Simulation summary

Experimentally, ZrO2 (P21/c) has a band gap of 5.5 eV. We ran PBE0 on monoclinic ZrO2 (P21/c) and found that its computed bandgap is 6.06 eV.
In experiments on Ti3AlC2 (P63/mmc), the highest zone-centre phonon is 663 cm⁻¹ (by Raman scattering). When Ti3AlC2 MAX phase is calculated with HSEsol (remark: without LO-TO splitting), the top zone-centre optical mode is 706 cm⁻¹.
When triphylite (LiFePO4) is calculated with B3LYP, the electronic dielectric constant is 2.92.
In the lab, CuBr (F-43m) shows a bulk modulus of 36.6 GPa (powder, high-pressure neutron diffraction). We ran DFT-LDA on γ-CuBr (F-43m) and found that its bulk modulus is 64 GPa.